CuCd(SeO3)2 (P21/c) by HSE06+D3 → volume 13.8 Å³ per atom [measured: volume 14.13 Å³/atom (293 K, diffraction)]
wurtzite InN by vdW-DF-cx → energy of formation -0.02 eV per atom [measured: formation enthalpy -4.2 kcal/mol (298 K)]
Heusler Ni2VGa by GGA-PBE → lattice constant a 5.804 Å [measured: a = 5.806 Å (diffraction)]
CaB6 (Pm-3m) by MS2 → theoretical band gap 0.00 eV [measured: band gap 1.0 eV (at X point, approximate, ARPES)]
kamiokite (Fe2Mo3O8) by RPBE → lattice constant a 5.852 Å, lattice constant c 10.109 Å [measured: a = 5.782, c = 10.053 Å (kamiokite)]
m-LaNbO4 by PBE+D3 → lattice constant a 7.402 Å, lattice constant b 11.550 Å, lattice constant c 5.245 Å, cell angle β 131.71 degrees [measured: a = 7.358, b = 11.538, c = 5.213 Å (single crystal, single-crystal X-ray diffraction, on the paper's own axes)]
Bi3O4Cl (C2/c) by B3LYP → energy of formation -1.25 eV per atom
Cr3Ir (No. 223) by revPBE+D3 (remark: in its own antiferromagnetic order) → net moment 0.00 μB per atom
L12 TaRh3 (Pm-3m) by r²SCAN → volume 14.5 Å³ per atom [measured: volume 14.38 Å³/atom (diffraction)]
B2 YRh by vdW-DF2 → lattice constant a 3.513 Å [measured: a = 3.409 Å]
beta-Na2S2 (No. 194) by PBE+D3 → energy of formation -0.92 eV per atom [measured: formation enthalpy -398 kJ/mol (powder, 298.15 K, experimental value quoted from the National Bureau of Standards tables)]
Rb2CuVS4 (Fddd), on the r2SCAN+rVV10 structure by HSE → theoretical band gap 2.32 eV